Relaxed structures from a DFT study of Cu on Al's site in Y3Al5O12 (Ia-3d)

They can include metastable forms and reference structures, such as a clean host or a free molecule. Learned potentials proposed many of the starting structures, and made any amorphous part.

A periodic cell (Al19CuO48Y12, charge +1, atomic moments summing to 2.8 μB), relaxed in r2SCAN with forces of up to 0.28 eV/Å left:
80
Lattice="6.0052 6.0052 -6.0052 6.0052 6.0052 6.0052 6.0052 -6.0052 -6.0052" pbc="T T T"
O 11.642 0.613 -10.219
Al 10.51 0 -9.009
Al 9.008 2.998 -9.001
O 13.23 2.408 -8.638
O 9.379 1.211 -8.395
Al 12.007 3.006 -7.504
O 8.406 3.373 -7.215
O 7.785 -0.374 -6.602
O 6.608 -4.212 -6.38
O 11.413 1.779 -6.383
O 12.605 4.226 -6.362
Al 6.006 -5.997 -6.003
Al 9.012 -1.504 -6.003
Al 6.012 -0.025 -5.956
Y 9.014 1.494 -6.012
Al 9.012 4.505 -5.998
Y 15.022 4.508 -6.001
O 6.6 1.779 -5.65
O 10.226 -0.372 -5.404
O 7.798 5.644 -5.394
O 13.791 6.378 -5.41
O 8.414 -2.644 -4.782
O 14.411 2.632 -4.797
O 9.624 3.372 -4.787
Y 5.999 -3.009 -4.508
Y 12.03 2.944 -4.506
Al 6.002 2.999 -4.508
O 6.374 -0.62 -4.204
O 12.382 0.598 -4.22
O 11.693 5.378 -4.245
O 8.638 1.201 -3.625
O 15.384 4.794 -3.618
O 9.325 7.25 -3.63
O 4.789 2.401 -3.375
O 7.226 3.597 -3.376
O 13.222 8.394 -3.364
Al 9.002 -2.952 -2.979
Y 4.498 0 -3.005
Al 7.507 0 -3.004
Y 10.511 -0.001 -3.003
Al 9.002 2.952 -3.029
Al 15.013 3.007 -3.011
Y 7.47 6.005 -3.004
Cu 10.509 6.006 -3.004
Y 13.552 6.004 -3.002
O 4.789 -2.401 -2.632
O 10.796 2.398 -2.641
O 13.223 3.616 -2.643
O 8.638 -1.201 -2.382
O 2.633 1.218 -2.405
O 9.326 4.761 -2.377
O 6.374 0.62 -1.803
O 5.637 5.392 -1.793
O 11.693 6.632 -1.761
Y 6 3.01 -1.503
Al 12.008 3.011 -1.505
Y 12.029 9.068 -1.498
O 8.414 2.645 -1.225
O 3.603 3.38 -1.225
O 9.624 8.637 -1.221
O 4.218 -0.363 -0.604
O 10.226 0.372 -0.602
O 7.798 6.367 -0.614
O 11.393 4.224 -0.374
Al 6.012 0.024 -0.051
Y 2.983 1.509 -0.059
Al 9.012 1.504 -0.004
Al 6.006 5.997 -0.004
Al 9.012 7.506 -0.009
Y 8.99 4.497 0.057
O 5.389 1.781 0.371
O 6.609 4.211 0.372
O 11.413 10.232 0.377
O 10.223 6.368 0.602
O 9.608 2.625 1.224
Al 6.002 2.994 1.503
O 8.638 4.787 2.404
O 4.791 3.606 2.639
Al 7.509 6.005 3.002
O 6.377 5.407 4.218

A periodic cell (Al19CuO48Y12, charge +3, atomic moments summing to 0.9 μB), relaxed in r2SCAN with forces of up to 0.12 eV/Å left:
80
Lattice="6.0052 6.0052 -6.0052 6.0052 6.0052 6.0052 6.0052 -6.0052 -6.0052" pbc="T T T"
Al 12 0.002 -11.997
O 11.683 0.616 -10.213
Al 10.538 -0.002 -9.022
Al 9.048 3.015 -8.988
O 13.282 2.403 -8.645
O 9.407 1.21 -8.4
Al 12.027 3.01 -7.506
O 8.444 3.381 -7.206
O 7.852 -0.395 -6.544
O 6.599 -4.15 -6.395
O 11.43 1.746 -6.428
O 12.536 4.242 -6.294
Al 9.063 -1.524 -5.974
Y 9.056 1.505 -6.006
Al 9.05 4.512 -5.98
Y 15.029 4.481 -5.979
Al 6.136 0.079 -5.92
O 6.677 1.813 -5.58
O 10.262 -0.384 -5.378
O 7.821 5.67 -5.394
O 13.708 6.329 -5.373
O 8.478 -2.707 -4.762
O 14.424 2.605 -4.822
O 9.701 3.407 -4.76
Y 6.037 -3.044 -4.485
Y 12.055 2.791 -4.543
Al 6.004 3.021 -4.501
O 6.393 -0.68 -4.261
O 12.397 0.565 -4.232
O 9.485 7.082 -3.777
O 8.665 1.193 -3.661
O 10.534 6.291 -3.672
O 15.403 4.809 -3.639
O 4.777 2.398 -3.397
O 7.227 3.591 -3.372
O 13.264 8.418 -3.389
Y 4.487 0.017 -3.099
Al 7.522 0.002 -3.08
Al 15.03 3.033 -3.056
Y 10.528 -0.005 -2.984
Al 8.99 2.907 -3.004
Y 7.489 5.944 -2.973
Y 13.62 6.088 -2.996
Al 8.993 -2.848 -2.947
O 13.158 3.715 -2.758
O 10.806 2.329 -2.656
O 4.83 -2.394 -2.648
O 8.623 -1.171 -2.365
O 2.604 1.247 -2.44
O 9.197 4.604 -2.276
Cu 10.712 5.457 -2.071
O 6.369 0.622 -1.92
O 5.648 5.365 -1.808
O 11.921 6.697 -1.678
Al 12.029 2.988 -1.591
Y 5.993 3.01 -1.529
Y 12.07 9.053 -1.496
O 3.581 3.392 -1.259
O 9.613 8.599 -1.267
O 8.337 2.53 -1.193
O 4.248 -0.352 -0.611
O 10.209 0.348 -0.562
O 11.324 4.356 -0.648
O 7.788 6.351 -0.616
Al 6.044 0.06 -0.262
Y 2.972 1.507 -0.168
Al 8.986 1.464 0.035
Al 5.999 5.967 -0.018
Al 9.023 7.473 -0.034
Y 8.866 4.439 0.087
O 5.425 1.745 0.331
O 6.585 4.19 0.371
O 11.414 10.227 0.365
O 10.256 6.347 0.556
O 9.652 2.619 1.214
Al 6.001 2.957 1.497
O 8.645 4.785 2.409
O 4.783 3.554 2.64
Al 7.509 5.99 3.007
O 6.384 5.421 4.235

A periodic cell (Al19CuO48Y12, charge -2), relaxed in r2SCAN with forces of up to 0.20 eV/Å left:
80
Lattice="6.0052 6.0052 -6.0052 6.0052 6.0052 6.0052 6.0052 -6.0052 -6.0052" pbc="T T T"
O 11.622 0.778 -9.983
Al 9.011 2.994 -9.006
Al 10.497 0.006 -8.924
O 13.25 2.421 -8.634
O 9.33 1.202 -8.351
Al 12.02 2.996 -7.526
O 8.442 3.373 -7.207
O 7.787 -0.414 -6.603
O 6.796 -4.01 -6.402
O 11.415 1.77 -6.409
O 12.608 4.205 -6.374
Al 9.015 -1.53 -5.999
Al 6.01 -0.007 -6.005
Y 8.998 1.481 -5.997
Al 9.07 4.488 -5.985
Y 15.07 4.519 -6.016
Al 12.01 5.994 -6.004
O 6.665 1.749 -5.634
O 10.224 -0.377 -5.412
O 13.766 6.366 -5.344
O 7.999 5.607 -5.231
O 8.441 -2.64 -4.771
O 14.42 2.636 -4.786
O 9.662 3.316 -4.795
Y 6.024 -3.058 -4.529
Al 5.994 2.928 -4.492
Y 12.019 2.982 -4.513
O 6.378 -0.599 -4.213
O 12.39 0.647 -4.25
O 11.608 5.395 -4.228
O 8.651 1.212 -3.602
O 15.399 4.794 -3.569
O 9.387 7.23 -3.574
O 7.212 3.564 -3.381
O 13.234 8.402 -3.366
O 4.8 2.342 -3.325
Y 7.495 6 -3.062
Y 4.516 -0.015 -2.988
Al 7.531 -0.014 -3.003
Y 10.542 -0.024 -2.964
Al 3.007 2.991 -3.001
Al 9.013 2.994 -3.002
Al 10.496 6.001 -2.999
Y 13.499 6.003 -3.013
Al 9.013 8.996 -3.002
O 13.226 3.65 -2.683
O 4.79 -2.415 -2.645
O 10.813 2.426 -2.622
O 8.637 -1.25 -2.437
O 2.629 1.194 -2.436
O 9.376 4.776 -2.402
O 6.414 0.59 -1.777
O 5.641 5.338 -1.752
O 11.645 6.586 -1.789
Y 5.999 3.008 -1.489
Al 12.035 3.064 -1.514
Y 12.011 9.066 -1.472
O 8.349 2.683 -1.211
O 3.606 3.356 -1.22
O 9.587 8.629 -1.231
O 9.967 0.396 -0.818
O 4.253 -0.384 -0.656
O 7.802 6.367 -0.592
O 11.36 4.239 -0.369
Y 2.949 1.458 0.009
Al 8.921 1.512 -0.02
Y 9.024 4.513 -0.006
Al 6.013 5.997 0.001
Al 9.012 7.518 -0.004
Cu 11.812 0.092 0.069
O 5.417 1.782 0.367
O 6.61 4.218 0.406
O 11.243 10.008 0.396
O 10.237 6.401 0.603
O 9.577 2.609 1.201
Al 6.002 2.991 1.519
O 8.689 4.784 2.353
O 4.777 3.568 2.631
Al 7.52 5.978 2.944
O 6.398 5.23 4.019

A periodic cell (Al39CuO96Y24, charge -2), relaxed in r2SCAN:
160
Lattice="0 0 -12.0104 0 12.0104 0 12.0104 0 0" pbc="T T T"
Y 2.957 1.474 -11.997
Y 9.016 4.514 -12.007
Al 9.002 7.524 -12.004
Al 3.075 10.496 -11.987
Cu 12.009 12.008 -12.004
O 5.399 1.792 -11.639
O 6.593 4.225 -11.634
O 0.657 7.756 -11.633
O 11.218 9.999 -11.619
O 7.756 0.377 -11.354
O 4.219 5.637 -11.418
O 10.225 6.403 -11.392
O 2.013 11.62 -11.216
O 9.565 2.631 -10.806
O 2.462 3.392 -10.759
O 8.397 8.639 -10.775
O 3.655 9.322 -10.791
Y 0.014 2.958 -10.535
Al 5.995 3.007 -10.506
Al 11.988 8.936 -10.495
Y 6.014 9.003 -10.51
O 0.371 5.398 -10.218
O 6.371 6.61 -10.219
O 5.607 11.392 -10.224
O 11.62 0.795 -9.998
O 8.632 4.796 -9.613
O 2.64 7.207 -9.602
O 9.379 10.807 -9.566
O 3.393 1.251 -9.549
O 7.208 2.407 -9.371
O 4.808 3.636 -9.36
O 1.204 9.565 -9.379
O 10.792 8.357 -9.322
Y 1.475 0.014 -9.054
Al 3.018 3.017 -8.993
Al 9.001 2.999 -9.01
Al 1.504 5.994 -9.004
Y 4.501 6.01 -9.007
Al 7.503 6.007 -9.005
Y 10.511 5.997 -9.002
Al 3 9.001 -9.011
Al 9.012 9.011 -9.001
Al 4.487 12.004 -9.002
Y 7.496 12.007 -9.016
Al 10.496 0.024 -8.936
O 1.252 2.462 -8.618
O 10.776 3.614 -8.639
O 4.794 8.391 -8.625
O 7.216 9.613 -8.631
O 9.322 1.219 -8.356
O 2.651 4.807 -8.374
O 8.626 7.217 -8.39
O 3.371 10.776 -8.396
O 5.637 0.592 -7.792
O 6.374 5.407 -7.789
O 0.376 6.593 -7.786
O 11.634 11.354 -7.756
Y 6.01 3.002 -7.509
Al 12.005 3.008 -7.524
Y 0.003 9.016 -7.496
Al 6.004 9.006 -7.502
O 3.636 2.65 -7.203
O 8.391 3.385 -7.216
O 2.397 8.631 -7.214
O 9.603 9.372 -7.207
O 1.792 0.371 -6.612
O 10.22 5.64 -6.609
O 4.222 6.374 -6.603
O 7.786 11.634 -6.592
O 11.393 1.786 -6.403
O 0.593 4.219 -6.374
O 6.605 7.789 -6.373
O 5.401 10.22 -6.37
Al 0 0 -6.005
Al 6.006 0 -6.005
Al 3.007 1.504 -6.016
Y 9.004 1.5 -5.997
Y 3.003 4.5 -6.001
Al 9.007 4.508 -6.006
Al 0 6.005 -6.005
Al 6.006 6.005 -6.005
Al 3.005 7.503 -6.003
Y 9.009 7.51 -6.009
Y 3.008 10.511 -6.013
Al 9.004 10.507 -5.994
O 6.61 1.791 -5.64
O 5.407 4.221 -5.636
O 11.419 7.792 -5.636
O 0.618 10.225 -5.607
O 4.225 0.376 -5.417
O 7.789 5.637 -5.406
O 1.791 6.37 -5.401
O 10.219 11.639 -5.398
O 2.408 2.639 -4.803
O 9.614 3.379 -4.795
O 3.62 8.626 -4.793
O 8.375 9.361 -4.807
Al 6.008 3.004 -4.507
Y 12.008 2.994 -4.514
Al 0.007 9.002 -4.486
Y 6.002 9.009 -4.5
O 0.378 0.656 -4.254
O 11.635 5.417 -4.224
O 5.638 6.604 -4.221
O 6.374 11.418 -4.218
O 2.689 10.792 -3.653
O 8.64 1.234 -3.614
O 3.385 4.794 -3.619
O 9.361 7.203 -3.635
O 4.796 2.397 -3.379
O 7.218 3.619 -3.385
O 1.235 8.397 -3.371
O 10.759 9.549 -3.392
Al 1.515 11.987 -3.073
Y 4.515 0.004 -2.994
Al 7.524 0.006 -3.008
Al 3 3 -3.009
Al 9.011 3.009 -2.998
Y 1.5 6.013 -3.007
Al 4.508 6.004 -3.004
Y 7.51 6.001 -3.002
Al 10.507 6.016 -3.006
Al 3.01 9.012 -2.999
Al 8.993 8.993 -3.017
Y 10.536 11.997 -2.956
O 1.22 3.653 -2.688
O 10.807 2.445 -2.631
O 7.204 8.374 -2.649
O 4.804 9.603 -2.638
O 8.618 10.759 -2.461
O 2.632 1.204 -2.444
O 9.372 4.803 -2.407
O 3.379 7.215 -2.396
O 0.391 11.216 -2.012
O 6.404 0.618 -1.785
O 5.641 5.4 -1.79
O 11.64 6.612 -1.791
Y 5.998 3.007 -1.499
Al 0.024 3.074 -1.515
Al 6.017 9.004 -1.503
Y 11.998 9.054 -1.474
O 9.549 8.618 -1.251
O 8.357 2.688 -1.218
O 3.615 3.372 -1.234
O 2.446 9.379 -1.203
O 9.998 0.391 -0.794
O 4.256 11.633 -0.656
O 1.786 5.607 -0.618
O 7.792 6.373 -0.592
O 0.794 2.012 -0.39
O 11.354 4.255 -0.377
O 5.418 7.786 -0.375
O 6.613 10.219 -0.37
Al 6.006 0 0
Al 8.936 1.515 -0.023
Al 3.009 4.487 -0.006
Al 0 6.005 0
Al 6.006 6.005 0.001
Y 2.995 7.496 -0.002
Y 9.054 10.536 -0.014

A periodic cell (Al39CuO96Y24, atomic moments summing to 1.9 μB), relaxed in r2SCAN with forces of up to 0.13 eV/Å left:
160
Lattice="0 0 -12.0104 0 12.0104 0 12.0104 0 0" pbc="T T T"
Y 3.008 1.505 -12.002
Al 8.986 1.512 -12.005
Y 9.005 4.512 -12.009
O 5.403 1.789 -11.641
O 6.61 4.219 -11.64
O 0.613 7.786 -11.64
O 11.354 10.165 -11.637
O 7.786 0.37 -11.397
O 4.219 5.636 -11.406
O 10.223 6.379 -11.403
O 1.844 11.637 -11.355
O 9.606 2.637 -10.796
O 2.405 3.377 -10.789
O 8.402 8.638 -10.793
O 3.617 9.366 -10.797
Y 0.007 3.008 -10.508
Al 6.004 3.005 -10.507
Al 0.005 8.986 -10.497
Y 6.008 9.003 -10.508
O 11.637 0.656 -10.165
O 0.368 5.403 -10.221
O 6.375 6.609 -10.223
O 5.631 11.403 -10.223
O 3.378 1.222 -9.605
O 8.639 4.79 -9.612
O 2.634 7.219 -9.612
O 9.373 10.796 -9.607
O 7.219 2.397 -9.378
O 4.793 3.613 -9.373
O 10.797 8.394 -9.364
O 1.215 9.608 -9.374
Y 1.507 0.009 -9.002
Al 4.503 0 -9.006
Al 3.007 3.007 -9.004
Al 9.006 3.002 -9.004
Al 1.503 6.004 -9.006
Y 4.506 6.007 -9.007
Al 7.506 6.004 -9.007
Y 10.508 6.004 -9.002
Al 3.006 9.006 -9.008
Al 9.008 9.005 -9.006
Y 7.496 12.008 -9.006
Al 10.497 12.007 -8.985
O 1.221 2.407 -8.634
O 10.793 3.609 -8.639
O 4.792 8.401 -8.637
O 7.221 9.612 -8.638
O 9.363 1.213 -8.393
O 2.638 4.794 -8.398
O 8.638 7.218 -8.4
O 3.372 10.793 -8.402
O 5.636 0.604 -7.792
O 6.374 5.401 -7.792
O 0.37 6.61 -7.792
O 11.641 11.397 -7.786
Al -0.001 3.004 -7.508
Y 6.006 3.004 -7.505
Y 0.001 9.005 -7.497
Al 6.006 9.007 -7.506
O 3.613 2.638 -7.218
O 8.4 3.373 -7.218
O 2.398 8.638 -7.222
O 9.613 9.378 -7.22
O 1.789 0.368 -6.607
O 10.222 5.636 -6.608
O 4.218 6.374 -6.61
O 7.792 11.64 -6.609
O 11.403 1.787 -6.379
O 0.604 4.219 -6.375
O 6.61 7.792 -6.374
O 5.402 10.223 -6.375
Al 0 0 -6.005
Al 6.005 0 -6.005
Al 3.005 1.503 -6.008
Y 9.002 1.504 -6.002
Y 3.004 4.503 -6.005
Al 9.007 4.504 -6.004
Al 0 6.005 -6.005
Al 6.005 6.005 -6.005
Al 3.003 7.506 -6.006
Y 9.007 7.507 -6.005
Y 3.008 10.506 -6.008
Al 9.005 10.507 -6.003
O 6.609 1.788 -5.635
O 5.4 4.218 -5.636
O 11.406 7.791 -5.635
O 0.608 10.224 -5.631
O 4.218 0.37 -5.401
O 7.792 5.636 -5.401
O 1.788 6.374 -5.402
O 10.221 11.642 -5.404
O 2.398 2.632 -4.791
O 9.612 3.373 -4.789
O 3.61 8.637 -4.792
O 8.397 9.373 -4.792
Al 6.004 3.003 -4.504
Y 12.009 3.005 -4.513
Al 0 9.006 -4.502
Y 6.004 9.006 -4.505
O 0.37 0.614 -4.224
O 11.64 5.401 -4.218
O 5.636 6.61 -4.218
O 6.374 11.407 -4.219
O 8.638 1.217 -3.607
O 3.371 4.793 -3.61
O 9.372 7.217 -3.612
O 2.648 10.798 -3.617
O 4.789 2.399 -3.372
O 7.218 3.609 -3.373
O 1.218 8.401 -3.373
O 10.789 9.604 -3.377
Al 1.513 0.003 -3.025
Y 4.514 0.002 -3.005
Al 7.507 0 -3.004
Al 3.002 3.006 -3.004
Al 9.004 3.004 -3.002
Y 1.501 6.008 -3.008
Al 4.504 6.006 -3.003
Y 7.504 6.004 -3.004
Al 10.507 6.006 -3.005
Al 3.004 9.008 -3.006
Al 9.003 9.003 -3.007
Y 10.505 12.002 -3.01
O 10.795 2.403 -2.636
O 1.213 3.616 -2.645
O 7.217 8.398 -2.638
O 4.791 9.613 -2.633
O 2.636 1.214 -2.403
O 9.376 4.791 -2.398
O 3.371 7.221 -2.399
O 8.633 10.789 -2.405
O 6.379 0.608 -1.787
O 5.635 5.401 -1.788
O 11.642 6.607 -1.789
O 0.373 11.354 -1.846
Y 6.002 3.008 -1.503
Al 12.005 3.025 -1.512
Al 6.006 9.005 -1.503
Y 12.005 9.001 -1.507
O 8.393 2.645 -1.213
O 3.608 3.372 -1.217
O 9.605 8.633 -1.222
O 2.405 9.374 -1.215
O 10.166 0.373 -0.656
O 1.787 5.631 -0.608
O 7.792 6.375 -0.604
O 4.224 11.641 -0.613
O 0.656 1.844 -0.375
O 11.396 4.225 -0.37
O 5.401 7.792 -0.37
O 6.607 10.221 -0.369
Cu 0 0 0
Al 6.005 0 0
Al 3.004 4.503 0
Al 0 6.005 0
Al 6.005 6.005 0
Y 3.005 7.498 -0.002
Al 9.006 7.508 0
Al 3.025 10.498 -0.005
Y 9 10.504 -0.007

A periodic cell (Al39CuO96Y24, charge +2), relaxed in r2SCAN:
160
Lattice="0 0 -12.0104 0 12.0104 0 12.0104 0 0" pbc="T T T"
Al 9 1.528 -11.975
Y 8.992 4.513 -12.006
Al 9.011 7.496 -12.009
Y 8.948 10.481 -12.008
O 11.417 10.222 -11.658
O 5.402 1.787 -11.643
O 6.619 4.215 -11.644
O 0.591 7.802 -11.637
O 7.802 0.373 -11.42
O 4.218 5.635 -11.402
O 10.227 6.363 -11.411
O 1.788 11.658 -11.416
O 9.641 2.64 -10.784
O 2.378 3.367 -10.81
O 8.396 8.63 -10.8
O 3.595 9.39 -10.799
Al 6.011 3.005 -10.509
Y 12.008 3.063 -10.481
Al 0.035 9.001 -10.482
Y 6.005 8.998 -10.501
O 11.659 0.594 -10.222
O 0.367 5.402 -10.224
O 6.373 6.61 -10.224
O 5.648 11.411 -10.227
O 3.367 1.201 -9.632
O 8.639 4.789 -9.612
O 2.627 7.229 -9.619
O 9.371 10.785 -9.641
O 7.229 2.392 -9.384
O 4.783 3.594 -9.384
O 10.799 8.416 -9.39
O 1.227 9.641 -9.371
Al 3.003 3.004 -9.007
Al 9.007 3.01 -9.001
Al 1.501 6.012 -9.006
Y 4.506 6.007 -9.003
Al 7.504 6.004 -9.007
Y 10.501 6.007 -8.997
Al 3.01 9.007 -9.001
Al 9.001 9.001 -9.007
Al 4.515 12.009 -9.011
Y 7.498 12.007 -8.992
Al 10.483 11.976 -9
Y 1.53 12.008 -8.948
O 1.201 2.378 -8.643
O 10.8 3.614 -8.63
O 4.789 8.408 -8.641
O 7.222 9.613 -8.638
O 9.39 1.211 -8.416
O 2.626 4.784 -8.416
O 8.642 7.221 -8.406
O 3.38 10.801 -8.396
O 5.635 0.608 -7.793
O 6.373 5.396 -7.794
O 0.366 6.619 -7.795
O 11.638 11.419 -7.802
Y 6.006 3.007 -7.504
Al 12.009 3 -7.495
Y 0.004 8.992 -7.498
Al 6.006 9.008 -7.504
O 3.594 2.626 -7.227
O 8.407 3.369 -7.221
O 2.398 8.639 -7.222
O 9.619 9.384 -7.229
O 1.786 0.367 -6.609
O 10.224 5.638 -6.609
O 4.217 6.374 -6.614
O 7.795 11.644 -6.619
O 11.411 1.783 -6.363
O 0.608 4.218 -6.376
O 6.614 7.794 -6.373
O 5.4 10.224 -6.373
Al 0 0 -6.005
Al 6.005 0 -6.005
Al 3.004 1.502 -5.999
Y 8.998 1.509 -6.006
Y 3.007 4.506 -6.004
Al 9.007 4.507 -6.004
Al 0 6.005 -6.005
Al 6.005 6.005 -6.005
Al 3.003 7.504 -6.006
Y 9.004 7.505 -6.006
Y 3.013 10.502 -6.004
Al 9.006 10.509 -6.011
O 6.61 1.787 -5.637
O 5.396 4.217 -5.637
O 11.402 7.793 -5.634
O 0.599 10.228 -5.647
O 4.215 0.367 -5.391
O 7.794 5.637 -5.396
O 1.786 6.373 -5.401
O 10.224 11.644 -5.402
O 2.391 2.627 -4.781
O 9.613 3.372 -4.788
O 3.603 8.642 -4.789
O 8.417 9.385 -4.783
Al 6.004 3.004 -4.506
Y 12.006 3.019 -4.513
Al 0.002 9.011 -4.515
Y 6.004 9.004 -4.506
O 0.373 0.592 -4.208
O 11.645 5.391 -4.215
O 5.637 6.615 -4.216
O 6.376 11.403 -4.217
O 8.63 1.21 -3.614
O 3.369 4.789 -3.603
O 9.384 7.227 -3.594
O 2.621 10.8 -3.594
O 4.788 2.398 -3.372
O 7.221 3.603 -3.369
O 1.21 8.396 -3.38
O 10.81 9.632 -3.367
Y 10.481 0.003 -3.062
Al 1.528 0.035 -3.01
Y 4.513 0.004 -3.018
Al 7.495 0.002 -2.999
Al 3.009 3.01 -3.004
Al 9.001 3.004 -3.009
Y 1.509 6.004 -3.013
Al 4.506 6.007 -3.003
Y 7.504 6.004 -3.007
Al 10.509 5.999 -3.004
Al 3.004 9.001 -3.009
Al 9.007 9.007 -3.003
O 10.784 2.37 -2.639
O 1.211 3.595 -2.62
O 7.228 8.417 -2.626
O 4.782 9.619 -2.626
O 2.64 1.226 -2.369
O 9.383 4.782 -2.392
O 3.371 7.222 -2.398
O 8.644 10.81 -2.378
O 6.362 0.6 -1.783
O 5.637 5.401 -1.786
O 11.644 6.609 -1.786
O 0.352 11.417 -1.789
Y 6.006 3.013 -1.509
Al 11.976 3.01 -1.528
Y 0.002 8.948 -1.529
Al 5.999 9.006 -1.501
O 8.416 2.621 -1.211
O 3.614 3.381 -1.21
O 9.633 8.644 -1.201
O 2.369 9.371 -1.226
O 10.222 0.353 -0.594
O 1.783 5.648 -0.599
O 7.793 6.376 -0.608
O 4.208 11.638 -0.591
O 0.594 1.789 -0.353
O 11.419 4.208 -0.373
O 5.391 7.795 -0.366
O 6.609 10.224 -0.367
Cu 0 0 0
Al 6.005 0 0
Y 3.062 1.53 -0.002
Al 2.999 4.515 -0.001
Al 0 6.005 0
Al 6.005 6.005 0
Y 3.019 7.498 -0.004
Al 3.01 10.483 -0.035

A periodic cell (Al39CuO96Y24, charge -1, atomic moments summing to 1 μB), relaxed in r2SCAN:
160
Lattice="0 0 -12.0104 0 12.0104 0 12.0104 0 0" pbc="T T T"
Y 2.981 1.506 -12.007
Y 9.012 4.512 -12.008
Al 8.998 7.512 -12.007
Al 3.024 10.505 -12.006
O 5.408 1.79 -11.64
O 6.603 4.22 -11.638
O 0.651 7.75 -11.631
O 11.226 9.992 -11.629
O 7.782 0.368 -11.387
O 4.222 5.64 -11.412
O 10.223 6.398 -11.394
O 1.863 11.636 -11.334
O 9.599 2.635 -10.8
O 2.459 3.399 -10.758
O 8.395 8.634 -10.782
O 3.62 9.358 -10.796
Y 0.025 2.997 -10.532
Al 6.007 3.003 -10.505
Al 11.984 8.929 -10.494
Y 6.006 9.004 -10.51
O 0.37 5.394 -10.217
O 6.373 6.608 -10.22
O 5.626 11.398 -10.222
O 11.633 0.688 -10.137
O 3.381 1.224 -9.589
O 8.635 4.791 -9.612
O 2.638 7.208 -9.605
O 9.375 10.795 -9.583
O 7.221 2.397 -9.373
O 4.81 3.619 -9.361
O 1.198 9.58 -9.384
O 10.789 8.354 -9.323
Y 1.49 0.003 -9.033
Al 10.504 0.005 -8.981
Al 3.019 3.008 -8.998
Al 9.01 2.999 -9.009
Al 1.505 5.994 -9.001
Y 4.504 6.005 -9.005
Al 7.503 6.003 -9.006
Y 10.508 5.996 -8.995
Al 2.995 9 -9.012
Al 9.006 9.002 -8.999
Al 4.497 12.004 -9.004
Y 7.503 12.006 -9.01
O 1.234 2.42 -8.632
O 10.788 3.607 -8.637
O 4.787 8.398 -8.635
O 7.215 9.611 -8.634
O 9.358 1.214 -8.383
O 2.646 4.796 -8.38
O 8.626 7.215 -8.39
O 3.365 10.784 -8.407
O 5.636 0.598 -7.792
O 6.374 5.402 -7.789
O 0.376 6.598 -7.786
O 11.642 11.385 -7.78
Al 0 3.003 -7.517
Y 6.013 3.004 -7.506
Y 0.001 9.009 -7.497
Al 6 9.005 -7.506
O 3.626 2.637 -7.213
O 8.4 3.376 -7.218
O 2.395 8.636 -7.218
O 9.605 9.375 -7.21
O 1.791 0.369 -6.61
O 10.221 5.638 -6.608
O 4.22 6.376 -6.606
O 7.788 11.64 -6.603
O 11.402 1.785 -6.389
O 0.601 4.217 -6.376
O 6.605 7.791 -6.375
O 5.398 10.222 -6.376
Al 0 0 -6.005
Al 6.005 0 -6.005
Al 3.007 1.501 -6.011
Y 9.006 1.501 -6.002
Y 3.008 4.502 -6.004
Al 9.008 4.505 -6.004
Al 0 6.005 -6.005
Al 6.005 6.005 -6.005
Al 3.002 7.505 -6.006
Y 9.002 7.508 -6.006
Y 3.004 10.509 -6.009
Al 9.003 10.509 -5.999
O 6.613 1.788 -5.635
O 5.406 4.219 -5.636
O 11.409 7.793 -5.634
O 0.608 10.225 -5.621
O 4.222 0.37 -5.408
O 7.79 5.634 -5.404
O 1.789 6.372 -5.402
O 10.22 11.641 -5.401
O 2.405 2.635 -4.8
O 9.615 3.374 -4.793
O 3.61 8.634 -4.793
O 8.384 9.373 -4.797
Al 6.01 3.006 -4.504
Y 12.009 3.001 -4.514
Al -0.001 9.006 -4.494
Y 5.997 9.006 -4.505
O 0.368 0.625 -4.231
O 11.634 5.412 -4.224
O 5.636 6.608 -4.221
O 6.375 11.412 -4.219
O 8.645 1.226 -3.604
O 3.384 4.795 -3.62
O 9.364 7.214 -3.63
O 2.652 10.796 -3.627
O 4.796 2.4 -3.377
O 7.223 3.613 -3.376
O 1.222 8.403 -3.374
O 10.776 9.59 -3.378
Y 4.508 0.004 -3.001
Al 7.513 0.006 -3.007
Al 3.005 3.008 -3.012
Al 9.015 3.01 -2.998
Y 1.503 6.014 -3.015
Al 4.507 6.008 -3.005
Y 7.506 6.005 -3.005
Al 10.505 6.016 -3.009
Al 3 9.011 -3.001
Al 8.991 9.002 -3.013
Al 1.506 12.005 -3.029
Y 10.52 12.007 -2.977
O 1.221 3.656 -2.687
O 10.812 2.43 -2.626
O 7.2 8.391 -2.649
O 4.789 9.613 -2.637
O 2.635 1.215 -2.427
O 9.372 4.802 -2.405
O 3.375 7.22 -2.398
O 8.629 10.786 -2.421
O 0.377 11.322 -1.874
O 6.384 0.612 -1.789
O 5.638 5.402 -1.79
O 11.64 6.617 -1.794
Y 6.004 3.007 -1.5
Al 0.026 3.081 -1.516
Al 6.003 9.007 -1.505
Y 11.985 9.013 -1.478
O 9.551 8.611 -1.252
O 8.39 2.653 -1.215
O 3.616 3.377 -1.229
O 2.412 9.375 -1.211
O 10.147 0.374 -0.676
O 1.787 5.612 -0.617
O 7.788 6.37 -0.599
O 4.228 11.642 -0.624
O 0.784 2.018 -0.381
O 11.359 4.26 -0.379
O 5.407 7.79 -0.372
O 6.602 10.22 -0.371
Cu 0 0 0
Al 6.005 0 0
Al 8.986 1.506 -0.004
Al 3.013 4.498 -0.003
Al 0 6.005 0
Al 6.005 6.005 0
Y 2.998 7.498 -0.003
Y 9.03 10.505 -0.003
